triclinic Tl2Mo2O7 (P-1, triclinic) | r²SCAN+rVV10 | volume 16 Å3/atom
triclinic LiBrO3·H2O (P1, triclinic) | rev-vdW-DF2 | volume 11 Å3/atom
monoclinic niobium dioxide fluoride (Cc, monoclinic) | r²SCAN+rVV10 | volume 14 Å3/atom
Li4Ba (I4/mmm) | r²SCAN | volume 32 Å3/atom [experimental value: Li4Ba (P63/mmc): volume = 30.88 Å³/atom (293 K, diffraction)]
rhombohedral Ba3MgGa5 (R32, rhombohedral) | r²SCAN | volume 30 Å3/atom
orthorhombic Bi2O2(TeO3) (Cmc2_1, orthorhombic) | r²SCAN+rVV10 | volume 16 Å3/atom [experimental value: Bi2O2(TeO3) (Aem2): volume = 16.48 Å³/atom (diffraction)]
tetragonal Zr2NbIn (P4/mmm, tetragonal) | r²SCAN+rVV10 | volume 21 Å3/atom
LaYSi2 (Cmcm) | r²SCAN | volume 24 Å3/atom
tetragonal YbTe2 (P4/nmm, tetragonal) | r²SCAN+rVV10 | volume 29 Å3/atom
LaCoGe2 (Cmcm) | r²SCAN | volume 19 Å3/atom
cubic CaCuO3 (Pm-3m, cubic) | PBEsol | volume 11 Å3/atom
tetragonal BaMoN2 (P4/nmm, tetragonal) | r²SCAN | volume 17 Å3/atom
hexagonal cadmium hydroxide bromide (P6_3mc, hexagonal) | r²SCAN | volume 16 Å3/atom
MgTa2C (P63/mmc) | r²SCAN | volume 16 Å3/atom
monoclinic BeHfF6 (C2/c, monoclinic) | r²SCAN | volume 13 Å3/atom
rhombohedral La3GaN (R-3c, rhombohedral) | PBEsol | volume 25 Å3/atom